Formula  Symmetry  Case  Functional  Remark  Result  lab value
NiTcO2(OH)2  Fdd2, orthorhombic  -  a study of an altermagnet's splitting in HSE06 (with r2SCAN's k-mesh correction)  from a coarse k-mesh  HSE06 mean altermagnetic band splitting 0.062 eV  -
U2Co3Al  P63/mmc, hexagonal  -  r2SCAN meta-GGA  -  atomic volume 14.6 Å^3/atom  -
K2FeVO5  C2, monoclinic  -  r2SCAN+U  -  ρ 2.79 g cm⁻³; E_compound − E_competing phases 68 meV per atom  -
RuI2F2  Cmmm, orthorhombic  -  r2SCAN meta-GGA  -  ΔEf -1.07 eV per atom  -
CsLuHf2O6  Immm, orthorhombic  gap: HSE06, wavelength: 589, thickness: 500  an independent-particle absorption spectrum (r2SCAN+rVV10, shifted to HSE06's gap)  -  calculated offset of the absorption edge above Eg 0.27 eV; spread in the absorption edge across light polarizations 0.47 eV; absorption coefficient at 589 nm 0.00 per μm; maximum theoretical power conversion efficiency (PCE) of a solar absorber layer 500 nm thick 0.0 %; index of refraction at 589 nm 1.84; Δn(589 nm) 0.092  -
Cs2KPd3Tl4  R3m, rhombohedral  -  r2SCAN meta-GGA  -  atomic volume 41.2 Å^3/atom  -
PdSnF8  Imm2, orthorhombic  -  r2SCAN+rVV10  -  total magnetic moment per atom 0.00 μ_B/atom  -
CsClO3  R3m  -  r2SCAN meta-GGA  -  ρ 3.66 g cm⁻³; E_compound − E_competing phases 90 meV per atom; energy of cohesion 2.93 eV per atom  density = 3.57 g/cm³
NaErO2  C2/c, monoclinic  -  r2SCAN meta-GGA  4f moments left out  total magnetic moment per atom 0.00 μ_B/atom  -
Sc3B5C  Cmcm, orthorhombic  -  r2SCAN meta-GGA  -  ρ 3.84 g cm⁻³; E_compound − E_competing phases -2 meV per atom; energy of cohesion 6.48 eV per atom; Fermi-level density of states 0.25 per eV per atom  -
As2O2Cl6  C2/m, monoclinic  -  r2SCAN+rVV10  -  total magnetic moment per atom 0.00 μ_B/atom  -
pyrochlore Tl2Mn2O7  -  -  r2SCAN+U fit to orders, Monte Carlo  -  Curie point from a fit to magnetic orderings 140 K  Curie temperature = 123.2 K
Cs2SnGeCl6  Fm-3m  -  HSE06 hybrid DFT  -  calculated energy band gap 1.20 eV  -
Fe2V3O8  Cmc21, orthorhombic  -  r2SCAN+U  -  ρ 4.70 g cm⁻³; E_compound − E_competing phases 32 meV per atom  -
RbSnF3  P63mc, hexagonal  -  HSE06 hybrid DFT  -  calculated energy band gap 5.44 eV  -
Sr4MnRuO8  Cmmm  -  r2SCAN+U  -  atomic volume 13.7 Å^3/atom  -
Na2FeSe2  Ibam, orthorhombic  -  r2SCAN meta-GGA  -  max. atomic moment 3.33 Bohr magnetons; saturation magnetization 0.00 T; min(E_non-FM) − EFM -11 meV per magnetic atom  -
CoV2O4  I41/amd, tetragonal  -  r2SCAN+U  -  calculated energy band gap 1.16 eV  -
TiMo2Sn  P42/mmc  -  r2SCAN meta-GGA  -  calculated energy band gap 0.00 eV  -
Mg3Mn5O12  P1  -  DFT (PBE)  -  ρ 4.52 g cm⁻³; E_compound − E_competing phases 4 meV per atom  -
CsPO3  Pnma, orthorhombic  -  DFT (PBE)  -  total magnetic moment per atom 0.00 μ_B/atom  -
Rb2AgTmCl6  Fm-3m, cubic  -  r2SCAN+rVV10  -  ΔEf -2.17 eV per atom  -
Sr3MnTe4  R-3m, rhombohedral  -  r2SCAN+rVV10  -  max. atomic moment 4.58 Bohr magnetons; saturation magnetization 0.00 T; min(E_non-FM) − EFM -3 meV per magnetic atom  -
elpasolite-type K2LiFeF6  -  -  r2SCAN+U  -  total magnetic moment per atom 0.00 μ_B/atom  -
SrMg2Br6  R-3, rhombohedral  -  HSE06+D3  -  ΔEf -1.87 eV per atom  -
Ba2(CO3)(TeO3)  Pm, monoclinic  -  r2SCAN meta-GGA  -  total magnetic moment per atom 0.00 μ_B/atom  -
LiTlMgTe2  Pmm2, orthorhombic  -  r2SCAN meta-GGA  -  ΔEf -0.86 eV per atom  -
CN2S2F2  Fmm2  -  r2SCAN+D4  -  total magnetic moment per atom 0.00 μ_B/atom  -
KLuCdF6  P-6, hexagonal  -  r2SCAN meta-GGA  -  atomic volume 12.6 Å^3/atom  -
Ag2Pb3Se4  R-3m, rhombohedral  -  HSE06 hybrid DFT  -  calculated energy band gap 0.95 eV  -
Hg4SeF6  Fd-3m, cubic  -  DD-r2SCANH with spin-orbit coupling  -  DD-r2SCANH minimum direct gap minus fundamental gap 0.00 eV  -
Lu6B14O21Cl18  P1, triclinic  -  r2SCAN+rVV10  -  ΔEf -2.56 eV per atom  -